DFT results

Q: What does PBEsol give for monoclinic Na2MnO3 (space group No. 12) (remark: not the ground state)?
A: The magnetic moment is 0.50 μB per atom.

Task: estimate the PBEsol result for tetragonal Zr2N (space group No. 136) (biaxially strained by -1.5% in the (001) plane).
Answer: lattice constant a 5.291 Å, lattice constant c 3.304 Å, density 7.054 g/cm³, mean distance to the nearest neighbour 2.211 Å, shortest distance from N to its first shell of neighbours 2.211 Å and longest distance from N to its first shell of neighbours 2.252 Å

Q: What does SevenNet-l3i5 (machine-learned potential) give for InAlGa2O6 (space group Cm)?
A: The lowest optical phonon at the zone centre (negative if imaginary) is 88.23 cm⁻¹.

Q: What does SevenNet-0 (machine-learned potential) give for cubic RhPtCuAl (space group No. 216) (pressure: 3 GPa)?
A: The volume is 13.8 Å³ per atom.

Task: estimate the LDA result for Si2CO6 (space group C2) (-1.2% uniaxial strain along [010]).
Answer: electron effective mass 0.54 electron masses

Q: What does PBEsol give for InN (biaxially strained by -2.25% in the (0001) plane) (remark: without LO-TO splitting)?
A: The highest zone-center phonon is 587 cm⁻¹.
Measurements on InN (F-43m) find a highest zone-centre phonon of 457 cm⁻¹ (film, Raman scattering).

Task: estimate the HSE06 result for monoclinic PbGeCO6 (space group No. 3) (pressure: 7.5 GPa).
Answer: theoretical smallest direct gap 2.369 eV

Task: estimate the r2SCAN result for orthorhombic CrFePtNi (space group No. 25).
Answer: density of states within about 0.4 eV of the Fermi level 0.778 states/eV per atom and largest spin moment on one atom 3.144 μB

Task: estimate the GLLB-SC result for Si5Ge3 (space group P-43m).
Answer: theoretical band gap 0.89 eV

Q: What does TPSS give for LaBi3O8 (space group Cm)?
A: The hole mass (harmonic mean over directions) is 2.809 m_e.

Task: estimate the PBEsol result for monoclinic MgZnSi2N4 (space group No. 4) (-0.8% axial strain in the [100] direction).
Answer: volume 10.4 Å³ per atom

Task: estimate the PBE result for cubic La2CuTiS6 (space group No. 225).
Answer: volume 20.6 Å³ per atom

Task: estimate the r2SCAN result for orthorhombic TaNbP2 (space group No. 44) (Imm2 ordered phase, 17% dissimilar pairs).
Answer: lattice constant a 3.326 Å, lattice constant b 3.330 Å, lattice constant c 34.33 Å, density 8.798 g/cm³ and mean distance to the nearest neighbour 2.533 Å

Q: What does SCAN give for trigonal HfMoS2Te2 (space group No. 156)?
A: The density of states within about 0.2 eV of the Fermi level is 0.339 states/eV per atom.

Q: What does PBEsol give for wurtzite BN?
A: The bulk modulus is 386 GPa.
Measurements on it find a bulk modulus of 400 GPa (wurtzite, 300 K).

Task: estimate the r2SCAN result for monoclinic GeSi5N8 (space group No. 6) (biaxially strained by -1% in the (010) plane).
Answer: theoretical smallest direct gap 4.901 eV

Q: What does PET-OMat-S (machine-learned potential) give for tetragonal WSi2 (biaxially strained by -1.5% in the (100) plane) (remark: without LO-TO splitting)?
A: The highest zone-center phonon is 456 cm⁻¹.
As measured, WSi2 (I4/mmm) has a highest zone-centre phonon of 450 cm⁻¹ (film, Raman scattering).

Task: estimate the GW (G0W0 from PBE) result for C (space group Fd-3m) (+2% biaxial strain in the (001) plane, other dimensions held).
Answer: theoretical smallest direct gap 6.942 eV
Experiment gives unstrained C (diamond, Fd-3m) a smallest direct gap of 7.4 eV (300 K).

Task: estimate the PBE+D3(BJ) result for orthorhombic Sb2Se3 (space group No. 62).
Answer: longest distance from Se to its first shell of neighbours 2.792 Å

Q: What does PBE give for trigonal SnGe2Se2Te (space group No. 156) (+1.5% axial strain in the [11-20] direction)?
A: The mean transverse strain is -0.487 %.

Task: estimate the PBE result for orthorhombic W3Ge2Si4 (space group No. 42) (biaxially strained by -1.6% in the (010) plane).
Answer: density of states within about 0.2 eV of the Fermi level 0.100 states/eV per atom

Q: What does optB88-vdW give for 2H-MoTe2?
A: The electron effective mass is 0.57 electron masses.

Q: What does GFN1-xTB (tight binding) give for Ga3AlAs3Sb (space group P3m1) (+2.4% biaxial strain in the (10-10) plane)?
A: The energy relative to the unstrained cell is 9.186 meV/atom and the mean in-plane stress, positive in tension is 2.477 GPa.

Q: What does rSCAN give for monoclinic CsSrBr3 (space group No. 8)?
A: The theoretical band gap is 4.81 eV.